Compound & Symmetry & Case & Functional & Remark & Result & observed \\
\hline
chalcopyrite magnesium germanium diarsenide & - & - & DFT (PBEsol) & - & calculated bandgap 0.68 eV & - \\
KTbS2 (11-20) surface & #166 & slab thickness = 4.0 Å & HISS & - & calculated bandgap 4.20 eV & - \\
La7NdRh2Ag6 & Fmm2 & - & hybrid DFT (HSE06) & - & calculated bandgap 0.00 eV & - \\
Mg3In2Sn3 & #2 & substitutional Bi on the Sn site (next to 4 In, 6 Mg and 2 Sn), 1 out of 12 & DFT (PBEsol) & - & DOS within ~0.4 eV of EF 0.425 states/eV per atom & - \\
CaSc4Ni5 & #123 & - & DFT (PBEsol) & - & lowest q = 0 optical phonon frequency ν_opt (minus sign if imaginary) 52.62 cm-1 & - \\
MgLa4Zn & P4/mmm & neutral Zn vacancy, 24-atom cell, from the pure elements & DFT (PBEsol) & - & defect formation energy 1.16 eV & - \\
ordered In0.375Ga0.625P0.25As0.75 & #1 & neutral interstitial Cu atom, supercell size: 32 atoms, reference: pure elements & hybrid DFT (HSE06) & doubtful: it includes the strain energy of another functional's geometry & defect formation energy 1.91 eV & - \\
ordered Mg0.2Cd0.4Zn0.4S (100) surface & #44 & slab thickness = 7.9 Å & hybrid DFT (HSE06) & - & E_vac − E_CBM 3.58 eV & - \\
Mg2RuH6 (111) surface & #225 & slab thickness = 7.6 Å & hybrid DFT (HSE06) & - & slab thickness d between the centres of the outermost atoms 5.889 angstrom; separation of the closest pair of atoms 1.671 angstrom & - \\
AcFBrI & - & Cl substituting for F in a sheet, 1 in 9 & HISS & - & ionisation energy 7.90 eV & - \\
CaAg2SiSe4 (100) surface & #23 & slab thickness = 14.1 Å & rev-vdW-DF2 & doubtful: it includes the strain energy of another functional's geometry & surface energy per unit area 0.38 J/m^2 & - \\
CuAlSTe & #9 & - & DFT (r2SCAN) & - & E_form -0.66 eV atom⁻¹ & - \\
ordered Mg2PdGa0.5Al0.5 (11-20) surface & #187 & slab thickness = 8.8 Å & DFT (PBEsol) & doubtful & DOS within ~0.2 eV of EF 0.523 states/eV per atom & - \\
ZrMo2Se4Te2 & #8 & - & DFT (r2SCAN) & doubtful: it includes the strain energy of another functional's geometry & E_form -0.73 eV atom⁻¹ & - \\
trititanium tetranitride (Ti3N4) & #62 & - & DFT (PBEsol) & - & E_form -1.49 eV atom⁻¹ & - \\
HfAsP (100) surface & #129 & slab thickness = 7.2 Å & DFT (PBEsol) & - & calculated bandgap 0.00 eV & - \\
Ta3Mo2 & #139 & - & DFT (PBEsol) & - & average volume per atom 16.6 Å3/atom & - \\
discandium trisulfide (Sc2S3) & #70 & substitutional Nb on the Sc site (site 1 of 2), 1 out of 16 & SevenNet-l3i5 (machine-learned potential) & - & substitution energy 2.61 eV & - \\
ScAgH4Cr2O10 & #2 & neutral native H interstitial, supercell size: 36 atoms & HLE17 & doubtful: differences from other cells or methods may come from unequal k-meshes, smearings or other settings & maximum atom-resolved spin moment 1.106 Bohr magnetons & - \\
ordered Sc0.5Ga0.5N & #12 & - & DFT (r2SCAN) & - & average volume per atom 10.5 Å3/atom & - \\
Zr5TaAsN5 & #1 & middle dopant–dopant configuration & DFT (r2SCAN) & - & DOS within ~0.4 eV of EF 0.321 states/eV per atom & - \\
ScGeSbSe4 & #160 & neutral vacant Se site (next to 3 Ge), supercell size: 28 atoms, reference: pure elements & DFT (LDA) & doubtful: it includes the strain energy of another functional's geometry & defect formation energy 2.69 eV & - \\
Ni4AuGa3 & #123 & neutral vacant Au site, supercell size: 32 atoms & r2SCAN+rVV10 & - & DOS within ~0.4 eV of EF 0.495 states/eV per atom & - \\
YCoSn & Pnma & (100) surface, 7.2 Å film & DFT (r2SCAN) & - & calculated bandgap 0.00 eV & - \\
TaTi3C4 & Cmmm & Hf substituting for Ti (site 1 of 2), 1 in 12 & hybrid DFT (HSE06) & - & DOS within ~0.4 eV of EF 0.178 states/eV per atom & - \\
Sr2ScZrO6 & P21/c & neutral Sr-on-Sc antisite, 40-atom cell & AM05 & - & DOS within ~0.4 eV of EF 0.862 states/eV per atom & - \\
ordered W0.4Mo0.6S0.4Se1.6 & #8 & 2D slab, N = 2 layers & optB88-vdW & - & E_vac − E_CBM 4.29 eV & - \\
TiTa8 & I4/mmm & - & PET-MAD-S 1.6 (machine-learned potential) & - & C44 44.63 GPa; ν (Hill average) 0.399; polycrystalline longitudinal sound velocity 3.335 km/s; polycrystalline transverse sound velocity 1.368 km/s; elastic Debye temperature θD 175.8 K & - \\
Y4CoPd (110) surface & #15 & slab thickness = 12.7 Å & DFT (r2SCAN) & - & mean NN distance 2.757 angstrom; slab thickness d between the centres of the outermost atoms 10.86 angstrom; separation of the closest pair of atoms 2.592 angstrom & - \\
YZnAsO & #166 & - & HISS & - & calculated minimum direct band gap 1.782 eV; hole effective mass (harmonic mean over directions) 0.308 m_0 & YZnAsO (P4/nmm): band gap = 1.9 eV (optical) \\
Rh2AgGa2 & #127 & neutral vacant Ag site, supercell size: 30 atoms & r2SCAN+SOC & - & DOS within ~0.4 eV of EF 0.357 states/eV per atom & - \\
ordered Cd0.5Zn0.5S0.25Te0.75 & #6 & - & vdW-DF-C09 & - & calculated widest gap in the density of states around EF 0.746 eV; calculated E_LUMO − E_HOMO 0.746 eV & - \\